MgCu2S2 in P-3m1 was studied in HSE06 hybrid DFT, where its calculated smallest direct gap equals 2.169 eV.
Within HSE06 hybrid DFT, magnesium mercury zinc selenide (MgHg2Zn2Se5) in #119 is found to have a calculated smallest direct gap of 1.094 eV.
calcium lutetium oxide (CaLu2O4) in #63 was studied in r2SCAN+D3(BJ), where its calculated smallest direct gap equals 3.662 eV.
Within SCAN+rVV10, cesium potassium silver oxide (CsKAg2O4) in #5 (-3% biaxial strain in the (001) plane) is found to have a calculated smallest direct gap of 1.729 eV.
ZnAg2SiS2Se2 in #42 (on the lattice of Ag2CdSiS2Se2) was studied in TASK, where its calculated smallest direct gap equals 1.750 eV.
Within rVV10, HfSSe in #156 (at 6 GPa) (remark: doubtful: the gap is so narrow that the bands may be crossed or inverted) is found to have a calculated smallest direct gap of 0.902 eV.
gallium aluminum nitride (GaAl2N3) in #139 (at 10 GPa) was studied in r2SCANh, where its calculated smallest direct gap equals 5.430 eV. As measured, GaAl2N3 (alloy, P63mc) has a band gap of 4.87 eV (film, optical transmittance and reflectance).
Within N12, mercury magnesium zinc sulfide (Hg2MgZn3S6) in #8 is found to have a calculated smallest direct gap of 1.129 eV.
copper zinc scandium selenide (CuZnScSe3) in #8 (on the lattice of CuZnGaSe3) was studied in MS2, where its calculated smallest direct gap equals 1.371 eV.
Within HSE06 hybrid DFT, cesium potassium hydride (Cs4KH5) in #166 is found to have a calculated smallest direct gap of 3.329 eV.
Within HSE06 hybrid DFT, Li2CaSiSTe3 in #8 is found to have a calculated smallest direct gap of 1.792 eV, a hole mass (harmonic mean over directions) of 0.614 m_e, a shear modulus (Hill average) of 13.30 GPa, a Young's modulus (Hill average) of 34.44 GPa, a Poisson's ratio (Hill average) of 0.294 and a longitudinal speed of sound in a polycrystal of 3.435 km/s.
Within rSCAN, gallium aluminum arsenide (Ga4Al3As7) in #160 is found to have a calculated smallest direct gap of 1.296 eV.
magnesium orthogermanate (Mg2GeO4) in #227 (+3.6% uniaxial strain along [001], other dimensions held) was studied in DFT-LDA, where its calculated smallest direct gap equals 3.024 eV. In experiments on Mg2GeO4 (spinel, Fd-3m), the optical gap is 5.1 eV (film, spectroscopic ellipsometry).
Within HSE06 hybrid DFT, Li6AsBi in P-6m2 is found to have a calculated smallest direct gap of 1.638 eV.
Within PBEsol0, BeSe in P42/mnm is found to have a calculated smallest direct gap of 4.928 eV. When BeSe (zincblende, F-43m) is measured, the smallest direct gap is 5.5 eV (direct gap at zone centre).
Within DFT (PBEsol), CdGa4P4Se in R3m (on the lattice of CdGa4As4Se) is found to have a calculated smallest direct gap of 0.584 eV.
Within HSE06 hybrid DFT, tin monoxide (SnO) in #31 is found to have a calculated smallest direct gap of 2.772 eV. In experiments on SnO (P4/nmm), the smallest direct gap is 2.27 eV.
cubic perovskite TlMgF3 (at 4 GPa) was studied in DFT (PBEsol), where its calculated smallest direct gap equals 4.020 eV.
sodium hafnium bromide (Na2HfBr6) in #12 was studied in r2SCAN meta-GGA, where its calculated smallest direct gap equals 3.474 eV.
Within r2SCAN+D4, Lu2O2Te in P-3m1 is found to have a calculated smallest direct gap of 0.800 eV.
Within r2SCAN meta-GGA, Ca2CdO3 in Immm is found to have a calculated smallest direct gap of 3.132 eV.
MgSO4 in I-4 was studied in HSE06 hybrid DFT, where its calculated smallest direct gap equals 7.431 eV.
NaYRuH6 in F-43m was studied in B3LYP, where its calculated smallest direct gap equals 4.404 eV.
Within HSE06 hybrid DFT, sodium indium telluride (NaInTe2) in #122 is found to have a calculated smallest direct gap of 2.127 eV and a hole mass (harmonic mean over directions) of 0.463 m_e.